DFT results

rhombohedral Cl₆Cu₂NaSc in R3̄ | HSEsol+SOC (remark: doubtful) | hole conductivity effective mass (directional harmonic mean): 2.028 m0
tetragonal InYZr in I4mm | DFT-PBEsol | heat of formation: -0.26 eV/atom
cubic H₆Na₂Pd in Fm3̄m | r2SCAN+D3(BJ) | static relative permittivity: 6.7
hexagonal Sc₂Y in P6/mmm | DFT (LDA) | V/N: 24.7 A^3/atom
trigonal Cu₂InO₄Y in P3̄m1, m/n superlattice, m = 1, n = 1 | DFT-PBEsol | crystallographic density D_x: 5.681 g/cm^3 | average nearest-neighbor distance: 1.916 Å | lattice parameter a: 3.420 Å | length of lattice vector c: 11.39 Å | average nearest-neighbor distance around Y (CN = 6): 2.242 Å | average nearest-neighbor distance around In (CN = 6): 2.216 Å
BaSrMg2SiGe in Imm2 | optB88-vdW (remark: doubtful: it includes the strain energy of another functional's geometry) | alloy formation enthalpy from the P4mm parent compounds BaSrMg₂Si₂ and BaSrMg₂Ge₂: -0.124 meV atom⁻¹
cubic S₂Ti in Fd3̄m, under biaxial strain of -2.25% in the (110) plane | PET-MAD-S 1.6+D3(BJ) (machine-learned potential) | V/N: 18.4 A^3/atom [experimental value: unstrained S2Ti (C2/m): volume 39.12 Å³/atom (diffraction)]
tetragonal Cu₂GeTi in P4/mmm | r2SCAN+rVV10 | DOS near E_F (about ±0.2 eV): 0.564 states/eV per atom | mean carrier speed at the Fermi energy: 3.710 10⁵ m/s
Pd3AuSn2 in P-3m1 | AM05 | V/N: 16.8 A^3/atom
orthorhombic Ru₅Ti in Cmmm | BEEF-vdW | DOS near E_F (about ±0.2 eV): 1.152 states/eV per atom
1T-VTe2 in P-3m1, -4.5% biaxial strain in the (0001) plane | HSE06+D3(BJ) | DOS near E_F (about ±0.2 eV): 0.347 states/eV per atom | spin polarization P close to the Fermi level: 42.91 % | largest single-site spin moment (m_max): 1.849 Bohr magnetons | energy relative to the unstrained structure: 27.58 meV atom⁻¹ | mean biaxial stress (tension positive): -4.032 GPa
tetragonal Al₆Nb₂Ni₃Rh in I4mm | PET-OMat-S (machine-learned potential) | Hill-averaged shear modulus G_H: 75.10 GPa | polycrystalline Young's modulus (Hill): 194.4 GPa | highest zone-center phonon frequency of the computed cell: 343.9 cm-1 | alloy formation enthalpy from the P4/mmm parent compounds NbNi₂Al₃ and NbRh₂Al₃: 12.63 meV atom⁻¹ | Voigt-Reuss-Hill Poisson ratio ν_VRH: 0.295 | speed of sound (longitudinal, polycrystalline): 6.429 km s⁻¹
orthorhombic AlGa₃Ge₂Rb₄Si₂ in Imm2 | r2SCAN50 (remark: doubtful: the k-mesh, or the interpolation on it, may be too coarse) | calculated band gap E_g: 2.21 eV
tetragonal AuCuSn in I4mm | DFT-HSE06 (remark: without LO-TO splitting) | maximum zone-center phonon frequency (no LO-TO splitting): 183 cm-1
spinel CdIn₂O₄ | HSE03 | calculated band gap E_g: 2.30 eV
Al2AsPSe8 in P1, on the lattice of Sc2AsPSe8 | HSE06+D3(BJ) | calculated band gap E_g: 1.26 eV